{"compound": "⅔ H + ⅓ I on Si(111) at −3% strain", "method": "PBEsol", "remark": "counted from the hydrogen-terminated face", "surface stress change Δτ [N/m]": 0.0972}
{"compound": "UTiO5", "space_group": "P2221", "method": "r²SCAN+rVV10", "ΔEf [eV per atom]": -3.2}
{"compound": "MoSeBr", "space_group": "F-43m", "method": "HSE06+D3", "magnetic moment per atom [μB per atom]": 0.0}
{"compound": "K2NaTlV2O6F2", "space_group": "P-3m1", "method": "r²SCAN", "density [g/cm3]": 3.92, "atomization energy per atom [eV per atom]": 4.83}
{"compound": "BN: monolayer hexagonal BN with 1 O added, and 2 B and 1 N removed, structure eac2aa", "method": "PBEsol", "energy relative to the starting structure [eV]": 0.00}
{"compound": "InOCl", "space_group": "P4/nmm", "method": "r²SCAN", "density [g/cm3]": 3.86, "energy relative to competing phases [meV per atom]": 127, "atomization energy per atom [eV per atom]": 3.71, "experimental value": "InOCl (Pmmn): density = 4.64 g/cm³"}
{"compound": "Mg2Cd2Se3Te on In2PAs at +0.5% strain, cation first, with P–Zn pairs", "method": "PBEsol", "magnitude of the barrier strain [%]": 1.81}
{"compound": "WTeO6", "space_group": "R-3", "method": "r²SCAN+D4", "density [g/cm3]": 7.07, "energy relative to competing phases [meV per atom]": 21}
{"compound": "AcInI", "space_group": "P-3m1", "method": "vdW-DF-cx", "density [g/cm3]": 6.78, "D(EF) [per eV per atom]": 0.086}
{"compound": "K2TeS2", "space_group": "Cmc21", "method": "r²SCAN+rVV10", "density [g/cm3]": 3.13, "energy relative to competing phases [meV per atom]": -27, "atomization energy per atom [eV per atom]": 3.08}
{"compound": "Cs2W3P3", "space_group": "P-6m2", "system": "(11-20) surface", "method": "PBE", "specific surface energy [J/m²]": 0.3}
{"compound": "NiPtSn2", "space_group": "P-3m1", "method": "r²SCAN", "ΔEf [eV per atom]": -0.4}
{"compound": "hexagonal Gd2O2S", "space_group": "P-3m1", "method": "r²SCAN", "site magnetic moment (max.) [μB]": 6.86, "volume magnetization μ0M [T]": 0.00, "lowest energy among non-FM spin configurations, referenced to FM [meV per magnetic atom]": -6, "experimental value": "ordered moment = 6.78 μB (powder, for Gd, 1.8 K, magnetisation plateau above 12 T)"}
{"compound": "SI2O6", "space_group": "C2/c", "method": "r²SCAN+rVV10", "ΔEf [eV per atom]": -0.7}
{"compound": "TlZrTeSe", "space_group": "P3m1", "system": "(10-12) surface", "method": "r²SCAN+rVV10", "remark": "perhaps lowered by a distortion", "specific surface energy [J/m²]": 0.3}
{"compound": "NaCuTe", "space_group": "P63/mmc", "system": "(10-12) surface", "method": "r²SCAN+rVV10", "specific surface energy [J/m²]": 0.5}